Simulation summary

Bi$_{4}$GeTe$_{7}$ (P$\bar{3}$m1, No. 164) | HSEsol | formation energy from the elements: -0.21 eV per atom; vs expt.: formation enthalpy -191 kJ/mol (quantitative DTA)
β-sodium disulfide (P6$_{3}$/mmc, No. 194) | PET-OMATPES (a learned potential that was trained on r2SCAN), at its own relaxed structure and not DFT's | formation energy from the elements: -1.01 eV per atom; vs expt.: formation enthalpy -1.03 eV/atom (powder, 298.15 K, experimental value quoted from the National Bureau of Standards tables)